Computed values

Hg3Ge3Si5O17 (space group P1, triclinic) | an independent-particle absorption spectrum (r²SCAN, shifted to HSE06's gap) | birefringence at 589 nm: 0.589 | refractive index at 589 nm: 2.01 | calculated height of the onset of absorption above the band gap: 0.65 eV
NbCaNaS4 (space group Pnma, orthorhombic) | an independent-particle absorption spectrum (r²SCAN+rVV10, shifted to HSE06's gap) | birefringence at 589 nm: 0.131 | refractive index at 589 nm: 2.40 | calculated height of the onset of absorption above the band gap: 0.10 eV
CdRbSb (space group P-6m2, hexagonal) | an independent-particle absorption spectrum (r²SCAN+rVV10, shifted to HSE06's gap) | birefringence at 589 nm: 1.231 | refractive index at 589 nm: 3.29 | calculated height of the onset of absorption above the band gap: 0.15 eV
LiMg2TcN4 (space group Cmc21) | an independent-particle absorption spectrum (r²SCAN, shifted to HSE06's gap) | birefringence at 589 nm: 0.036 | refractive index at 589 nm: 2.57 | calculated height of the onset of absorption above the band gap: 0.05 eV
Cu2BaO2 (space group I41/amd, tetragonal) | an independent-particle absorption spectrum (r²SCAN, shifted to HSE06's gap) | birefringence at 589 nm: 0.048 | refractive index at 589 nm: 2.37 | calculated height of the onset of absorption above the band gap: 0.17 eV
monoclinic magnesium tungsten oxide | an independent-particle absorption spectrum (r²SCAN, shifted to HSE06's gap) | birefringence at 589 nm: 0.110 | refractive index at 589 nm: 2.15 | calculated height of the onset of absorption above the band gap: 0.07 eV; vs experimental value: refractive index = 2.2027 (at 633 nm, greatest principal value, prism coupler)
AgCa2PCl2 (space group P63/mmc, hexagonal) | an independent-particle absorption spectrum (r²SCAN+rVV10, shifted to HSE06's gap) | birefringence at 589 nm: 0.518 | refractive index at 589 nm: 2.58 | calculated height of the onset of absorption above the band gap: 0.00 eV
W4Cd3Se8Br6 (space group P312, trigonal) | an independent-particle absorption spectrum (r²SCAN+rVV10, shifted to HSE06's gap) | birefringence at 589 nm: 0.749 | refractive index at 589 nm: 3.09 | calculated height of the onset of absorption above the band gap: 0.00 eV
AlBaGeH (space group P3m1, trigonal) | an independent-particle absorption spectrum (r²SCAN+rVV10, shifted to HSE06's gap) | birefringence at 589 nm: 1.108 | refractive index at 589 nm: 4.61 | calculated height of the onset of absorption above the band gap: 0.43 eV
SrCuSeF (space group P4/nmm) | an independent-particle absorption spectrum (r²SCAN+rVV10, shifted to HSE06's gap) | birefringence at 589 nm: 0.193 | refractive index at 589 nm: 2.44 | calculated height of the onset of absorption above the band gap: 0.05 eV
TiCdCs2Se4 (space group C2/c, monoclinic) | an independent-particle absorption spectrum (r²SCAN, shifted to HSE06's gap) | birefringence at 589 nm: 0.104 | refractive index at 589 nm: 2.41 | calculated height of the onset of absorption above the band gap: 0.30 eV
β-tin(II) fluoride | an independent-particle absorption spectrum (r²SCAN, shifted to HSE06's gap) | birefringence at 589 nm: 0.044 | refractive index at 589 nm: 1.86 | calculated height of the onset of absorption above the band gap: 0.70 eV